Simulation summary

Crystal; Space group; Case; Method; Remark; Result; measured
(10-10)-oriented Sc3Au2CuZn3 surface; P-62m; 6.1 Å thick; vdW-DF; -; density of states within about 0.2 eV of the Fermi energy 0.961 states/eV per atom; -
Ir8Rh; I4/mmm; (100) surface, 16.2 Å film; optB88-vdW; -; density of states within about 0.2 eV of the Fermi energy 1.212 states/eV per atom; -
V2WSi6; C222; (001) surface, 19.1 Å film; optB86b-vdW; -; density of states within about 0.2 eV of the Fermi energy 0.659 states/eV per atom; -
Sr2IrGe; Amm2; (010) surface, 11.8 Å film; DFT-PBEsol; -; density of states within about 0.2 eV of the Fermi energy 0.689 states/eV per atom; -
(001)-oriented ScIrAl2 surface; Cmcm; 3.5 Å thick; DFT-HSE06; -; density of states within about 0.2 eV of the Fermi energy 0.421 states/eV per atom; -
(100)-oriented Y5AsSb4 surface; I4/mmm; 8.6 Å thick; DFT-HSE06; -; density of states within about 0.2 eV of the Fermi energy 0.096 states/eV per atom; -
PdNiCu4; -; (110) film, t ≈ 9 Å, outermost Cu atoms replaced with Au; DFT-PBEsol; -; density of states within about 0.2 eV of the Fermi energy 0.520 states/eV per atom; -
V5Al3; I-4m2; (100) surface, 5.5 Å film; DFT-PBEsol; -; density of states within about 0.2 eV of the Fermi energy 1.138 states/eV per atom; -
(100)-oriented Ir3RhIn4 surface; I4/mmm; 4.6 Å thick; DFT-HSE06; doubtful; density of states within about 0.2 eV of the Fermi energy 0.571 states/eV per atom; -
(100)-oriented FePd6Zn5 surface; C2/m; 19.6 Å thick; DFT-HSE06; -; "density of states within about 0.2 eV of the Fermi energy 0.233 states/eV per atom; spin polarization ratio near the Fermi energy 5.34 %; largest on-site spin moment 3.588 Bohr magnetons"; -
MnCoGe; P63/mmc; -; DFT-PBEsol; -; "density of states within about 0.2 eV of the Fermi energy 0.796 states/eV per atom; spin polarization ratio near the Fermi energy -11.63 %; largest on-site spin moment 2.487 Bohr magnetons"; ordered moment = 2.4 μB (hexagonal Ni2In-type, for Mn, NMR)
In5PAs4; I4/mmm; (001) surface, 14.0 Å film; DFT-HSE06; -; density of states within about 0.2 eV of the Fermi energy 0.429 states/eV per atom; -
TaW4Mo5; P4/mmm; -; DFT-r2SCAN; doubtful; density of states within about 0.2 eV of the Fermi energy 0.538 states/eV per atom; -
(100)-oriented Pd4AuIn surface; C2/m; 16.8 Å thick; DFT-r2SCAN; doubtful; density of states within about 0.2 eV of the Fermi energy 0.447 states/eV per atom; -
CrPt5; -; (010) film, t ≈ 12 Å, outermost Pt atoms replaced with Au; DFT-HSE06; -; "density of states within about 0.2 eV of the Fermi energy 0.426 states/eV per atom; spin polarization ratio near the Fermi energy 55.26 %; largest on-site spin moment 3.609 Bohr magnetons"; -
(001)-oriented TiV3 surface; P4/nmm; 12.5 Å thick; vdW-DF-C09; -; density of states within about 0.2 eV of the Fermi energy 1.589 states/eV per atom; -
Ni2GaS3; Cc; (010) surface, 16.2 Å film; HISS; -; density of states within about 0.2 eV of the Fermi energy 0.160 states/eV per atom; -
MgEr2; I4/mmm; -; DFT-PBEsol; -; "density of states within about 0.2 eV of the Fermi energy 4.297 states/eV per atom; average band velocity magnitude at EF 0.598 10⁵ m/s; spin polarization ratio near the Fermi energy -80.60 %; largest on-site spin moment 2.381 Bohr magnetons"; -
(100)-oriented Ti2RuSi2 surface; P4/mbm; 9.2 Å thick; N12; -; density of states within about 0.2 eV of the Fermi energy 0.732 states/eV per atom; -
(001)-oriented Ti4MoC4 surface; I4/m; 6.5 Å thick; DFT-PBEsol; -; density of states within about 0.2 eV of the Fermi energy 0.410 states/eV per atom; -
TiRhAs; P-62m; (10-10) surface, 16.7 Å film; r2SCAN+SOC; -; density of states within about 0.2 eV of the Fermi energy 0.667 states/eV per atom; -
(110)-oriented Au4Ag3Sn2 surface; C2/m; 7.7 Å thick; DFT-r2SCAN; -; density of states within about 0.2 eV of the Fermi energy 0.314 states/eV per atom; -
(10-11)-oriented MgNi2In4 surface; R-3m; 11.1 Å thick; DFT-PBEsol; -; density of states within about 0.2 eV of the Fermi energy 0.559 states/eV per atom; -
(001)-oriented Ir2NiO6 surface; P42/mnm; 4.6 Å thick; DFT (LDA); -; "density of states within about 0.2 eV of the Fermi energy 1.308 states/eV per atom; spin polarization ratio near the Fermi energy 4.27 %; largest on-site spin moment 0.065 Bohr magnetons"; -
(010)-oriented HfTiMo2N4 surface; C2/m; 5.8 Å thick; DFT (LDA); -; density of states within about 0.2 eV of the Fermi energy 0.432 states/eV per atom; -
(100)-oriented TiTa2Ge2 surface; P4/mbm; 10.1 Å thick; DFT-HSE06; -; density of states within about 0.2 eV of the Fermi energy 0.510 states/eV per atom; -
(110)-oriented TiRuPtAl surface; P4mm; 4.4 Å thick; r2SCAN+D3(BJ); -; density of states within about 0.2 eV of the Fermi energy 0.628 states/eV per atom; -
V4W; R-3m; -; optB86b-vdW; -; density of states within about 0.2 eV of the Fermi energy 1.469 states/eV per atom; -
Ti2Ni3; Cmcm; (001) surface, 4.3 Å film; DFT-HSE06; -; density of states within about 0.2 eV of the Fermi energy 0.637 states/eV per atom; -
(100)-oriented BaGa3Al surface; I4mm; 9.1 Å thick; WC; -; density of states within about 0.2 eV of the Fermi energy 0.548 states/eV per atom; -
(110)-oriented MgLa3Pt2AuIn2 surface; Amm2; 8.0 Å thick; DFT-r2SCAN; -; density of states within about 0.2 eV of the Fermi energy 0.708 states/eV per atom; -
NiAu5; -; (100) film, thickness ≈ 13 Å, indexed as {100} in the underlying tetragonal cell, Ag substituted for the outermost Au; DFT (LDA); -; density of states within about 0.2 eV of the Fermi energy 0.499 states/eV per atom; -